Computed values

crystal; space group; case; theory; calculated smallest direct gap [eV]; expt.
MgO; -; thin film exposing the (110) face, around 8 Å in thickness; HSE06@PBE; 4.720; -
monoclinic InS; C2/m, monoclinic; -; PBE+D3(BJ); 1.414; InS (Pnnm): smallest direct gap = 2.45 eV (single crystal, 290 K, electroreflectance)
ZrTiO4; Pmn21; -; HSE06; 5.008; ZrTiO4 (alloy, Pbcn): band gap = 3.65 eV (diffuse reflectance at room temperature)
tetragonal HfZrO₄; I4₁/a, tetragonal; (110) face, 3.5-Å-thick slab; HSE06@PBE; 5.642; -
tetragonal CdCl₂; P4̄m2, tetragonal; nanosheet, 4-layer-thick film; HSE06@PBE; 4.414; bulk CdCl2 (R-3m): band gap = 6.4 eV (single crystal, near-normal-incidence reflectance)
tetragonal CaCdF₄; P4/mmm, tetragonal; (101) face, 6.4-Å-thick slab; PBE0@PBE; 7.128; -
KO₃Cl phase II; -; (112̄0) face, 8.6-Å-thick slab; HSE06@PBE; 6.962; bulk KO3Cl (P21/m): band gap = 8.0 eV (reflection and photoemission yield spectra)
trigonal B₂NP; P3m1, trigonal; (112̄0) face, 8.6-Å-thick slab; HSE06@PBE; 1.646; -